Calculated properties

rhombohedral Rh3Sn2S2 (rhodium tin sulfide) [R-3m, no. 166], on the lattice of Ni3Sn2S2 | GGA-PBEsol | electronic DOS in a window of about ±0.2 eV centered on the Fermi energy: 0.467 states/eV per atom
D022 TaNi3 | GGA-PBE | electronic DOS in a window of about ±0.2 eV centered on the Fermi energy: 0.392 states/eV per atom | mean Fermi speed: 4.230 10⁵ m/s
cubic Ta-Ni compound Ta3Ni [Pm-3m, no. 221], on the lattice of Mo3Ni | GGA-PBE | electronic DOS in a window of about ±0.2 eV centered on the Fermi energy: 1.082 states/eV per atom | mean Fermi speed: 4.007 10⁵ m/s | maximum local spin moment: 0.000 μB
hexagonal PtGe (platinum germanide) [P6_3mc, no. 186] | r²SCAN (remark: doubtful) | electronic DOS in a window of about ±0.2 eV centered on the Fermi energy: 0.302 states/eV per atom | mean Fermi speed: 6.344 10⁵ m/s
C54 TiSi2 [Fddd], at 8 GPa | GGA-PBEsol | electronic DOS in a window of about ±0.2 eV centered on the Fermi energy: 0.353 states/eV per atom | Voigt–Reuss–Hill shear modulus: 134.0 GPa | polycrystalline Young's modulus (Hill): 324.3 GPa | νH: 0.210 | longitudinal wave speed cL in a polycrystal: 9.130 km s⁻¹ | vt (polycrystal): 5.531 km s⁻¹ [measured: TiSi2 (Fddd) at ambient pressure: shear modulus = 115 GPa, Young's modulus = 260 GPa, Poisson's ratio = 0.24, longitudinal speed of sound = 8.629 km/s (single crystal, Hill average of Nakamura's measured single-crystal elastic constants), transverse speed of sound = 5.345 km/s (single crystal, Hill average of Nakamura's measured single-crystal elastic constants)]
rhombohedral TeS3 [R-3c, no. 167] | GGA-PBEsol | electronic DOS in a window of about ±0.2 eV centered on the Fermi energy: 0.489 states/eV per atom
hcp Ti, -1.2% biaxial strain in the (0001) plane | GGA-PBEsol | electronic DOS in a window of about ±0.2 eV centered on the Fermi energy: 1.059 states/eV per atom | mean Fermi speed: 2.586 10⁵ m/s | direction-averaged ωp: 3.892 eV | basal-plane Drude plasma energy ħω_p: 3.802 eV | c-axis unscreened plasma energy: 4.064 eV | direction-averaged resistivity scaling figure of merit (ρ0λ): 11.50 10⁻¹⁶ Ω m² [measured: unstrained Ti (P63/mmc): plasma energy = 2.52 eV (Drude fit by eye to infrared optical constants)]
Ni3S2 [R32] | LDA | electronic DOS in a window of about ±0.2 eV centered on the Fermi energy: 0.363 states/eV per atom
B2 RuTi | GGA-PBEsol | electronic DOS in a window of about ±0.2 eV centered on the Fermi energy: 0.254 states/eV per atom | mean Fermi speed: 7.363 10⁵ m/s | Voigt–Reuss–Hill shear modulus: 116.8 GPa | polycrystalline Young's modulus (Hill): 300.5 GPa | c11: 450.3 GPa | c12: 126.4 GPa
hcp Hf | GGA-PBE | electronic DOS in a window of about ±0.2 eV centered on the Fermi energy: 0.791 states/eV per atom
hexagonal ZrP2 (zirconium phosphide) [P6/mmm, no. 191] | WC | electronic DOS in a window of about ±0.2 eV centered on the Fermi energy: 0.590 states/eV per atom | mean Fermi speed: 7.175 10⁵ m/s
hexagonal Ti-Mo-Cu compound TiMoCu2 [P-6m2, no. 187], on the lattice of TiTaCu2 | r2SCAN+rVV10 | electronic DOS in a window of about ±0.2 eV centered on the Fermi energy: 1.037 states/eV per atom
ZrNbCN [P3m1] | LDA | electronic DOS in a window of about ±0.2 eV centered on the Fermi energy: 0.202 states/eV per atom | mean Fermi speed: 4.891 10⁵ m/s
NiAs-type SnCu, -1% uniaxial strain along [0001] | PW91 | electronic DOS in a window of about ±0.2 eV centered on the Fermi energy: 0.336 states/eV per atom | mean Fermi speed: 11.81 10⁵ m/s | total energy per atom referenced to zero strain: 0.930 meV per atom | σ (uniaxial, tension positive): -1.389 GPa
HfWTiC3 [P3m1] | revPBE | electronic DOS in a window of about ±0.2 eV centered on the Fermi energy: 0.257 states/eV per atom
hexagonal Pt-Ir compound Pt3Ir [P-6m2, no. 187] | GGA-PBE | electronic DOS in a window of about ±0.2 eV centered on the Fermi energy: 1.742 states/eV per atom | mean Fermi speed: 3.127 10⁵ m/s
IrAl3 [P63/mmc], -1.5% biaxial strain in the (0001) plane | RPBE | electronic DOS in a window of about ±0.2 eV centered on the Fermi energy: 0.236 states/eV per atom | total energy per atom referenced to zero strain: 9.306 meV per atom | mean biaxial stress (tension positive): -6.460 GPa
tetragonal Cu-Al compound CuAl3 [I4/mmm, no. 139] | r²SCAN | electronic DOS in a window of about ±0.2 eV centered on the Fermi energy: 0.330 states/eV per atom | mean Fermi speed: 13.09 10⁵ m/s
rock-salt SiC [Fm-3m, no. 225] | rSCAN | electronic DOS in a window of about ±0.2 eV centered on the Fermi energy: 0.101 states/eV per atom
B2 W0.5Mo0.5 [Pm-3m, no. 221] | PW91 | electronic DOS in a window of about ±0.2 eV centered on the Fermi energy: 0.528 states/eV per atom | direction-averaged ωp: 7.674 eV | direction-averaged resistivity scaling figure of merit (ρ0λ): 6.843 10⁻¹⁶ Ω m²
alpha-MoB2 [P6/mmm, no. 191] | r²SCAN | electronic DOS in a window of about ±0.2 eV centered on the Fermi energy: 0.477 states/eV per atom | mean Fermi speed: 6.699 10⁵ m/s | direction-averaged ωp: 8.382 eV | basal-plane Drude plasma energy ħω_p: 8.019 eV | c-axis unscreened plasma energy: 9.064 eV | direction-averaged resistivity scaling figure of merit (ρ0λ): 5.216 10⁻¹⁶ Ω m²
hexagonal BP [P6_3/mmc, no. 194] | GGA-PBEsol | electronic DOS in a window of about ±0.2 eV centered on the Fermi energy: 0.268 states/eV per atom | mean Fermi speed: 10.48 10⁵ m/s | energy difference ΔE with respect to the zincblende phase: 1116 meV per atom
trigonal MoZr2C2N [P3m1, no. 156] | r²SCAN | electronic DOS in a window of about ±0.2 eV centered on the Fermi energy: 0.348 states/eV per atom | Voigt–Reuss–Hill shear modulus: 164.8 GPa | polycrystalline Young's modulus (Hill): 408.2 GPa | c11: 469.0 GPa | c12: 147.1 GPa | c13: 160.7 GPa
tetragonal Ni-Pt-Cu compound NiPtCu2 [I4/mmm, no. 139] | GGA-PBEsol (remark: doubtful) | electronic DOS in a window of about ±0.2 eV centered on the Fermi energy: 1.056 states/eV per atom
TaWMoP3 [P3m1] | GGA-PBEsol | electronic DOS in a window of about ±0.2 eV centered on the Fermi energy: 0.447 states/eV per atom | Voigt–Reuss–Hill shear modulus: 138.6 GPa | polycrystalline Young's modulus (Hill): 347.7 GPa | c11: 343.3 GPa | c12: 137.7 GPa | c13: 179.7 GPa
cubic Rb [Im-3m, no. 229] | GGA-PBE | electronic DOS in a window of about ±0.2 eV centered on the Fermi energy: 0.755 states/eV per atom | mean Fermi speed: 8.191 10⁵ m/s | direction-averaged ωp: 4.351 eV | direction-averaged resistivity scaling figure of merit (ρ0λ): 22.19 10⁻¹⁶ Ω m² [measured: plasma energy = 3.65 eV (from optical plasma edge, core polarisation neglected)]
B2 PdCu, +3% biaxial strain in the (110) plane, other dimensions held | LDA (remark: doubtful) | electronic DOS in a window of about ±0.2 eV centered on the Fermi energy: 0.693 states/eV per atom
hcp Sc, -4.5% uniaxial strain along [0001] | r²SCAN | electronic DOS in a window of about ±0.2 eV centered on the Fermi energy: 1.765 states/eV per atom | mean Fermi speed: 2.646 10⁵ m/s | direction-averaged ωp: 4.053 eV | basal-plane Drude plasma energy ħω_p: 3.368 eV | c-axis unscreened plasma energy: 5.159 eV | direction-averaged resistivity scaling figure of merit (ρ0λ): 8.929 10⁻¹⁶ Ω m²
Cu3Au-type PdCu3, +1.6% biaxial strain in the (001) plane | r²SCAN | electronic DOS in a window of about ±0.2 eV centered on the Fermi energy: 0.351 states/eV per atom | direction-averaged ωp: 7.133 eV | basal-plane Drude plasma energy ħω_p: 7.038 eV | c-axis unscreened plasma energy: 7.318 eV | direction-averaged resistivity scaling figure of merit (ρ0λ): 8.427 10⁻¹⁶ Ω m² | product of resistivity and electron mean free path in the ab plane: 8.617 10⁻¹⁶ Ω m²
cubic Al [Fm-3m, no. 225], +1.6% biaxial strain in the (111) plane, other dimensions held | GGA-PBE | electronic DOS in a window of about ±0.2 eV centered on the Fermi energy: 0.397 states/eV per atom | mean Fermi speed: 14.99 10⁵ m/s | direction-averaged ωp: 12.51 eV | basal-plane Drude plasma energy ħω_p: 12.57 eV | c-axis unscreened plasma energy: 12.38 eV | direction-averaged resistivity scaling figure of merit (ρ0λ): 4.972 10⁻¹⁶ Ω m² [measured: unstrained Al (Fm-3m): plasma energy = 14.8 eV, plasma energy = 12.3 eV (Drude fit to optical data), product of resistivity and mean free path = 7.6 10⁻¹⁶ Ω m² (single crystal, by Fuchs' model, residual resistivity against thickness); unstrained Al (fcc, Fm-3m): plasma energy = 14.75 eV (optical)]
tetragonal HfV3N4 (hafnium vanadium nitride) [P4/mmm, no. 123], on the lattice of HfTi3N4 | r²SCAN | electronic DOS in a window of about ±0.2 eV centered on the Fermi energy: 0.673 states/eV per atom | spin polarization near EF: 63.34 % | maximum local spin moment: 1.422 μB
tetragonal WTaNb2C4 (tungsten tantalum niobium carbide) [P4/mmm, no. 123], on the lattice of HfTaNb2C4 | r²SCAN (remark: doubtful) | electronic DOS in a window of about ±0.2 eV centered on the Fermi energy: 0.395 states/eV per atom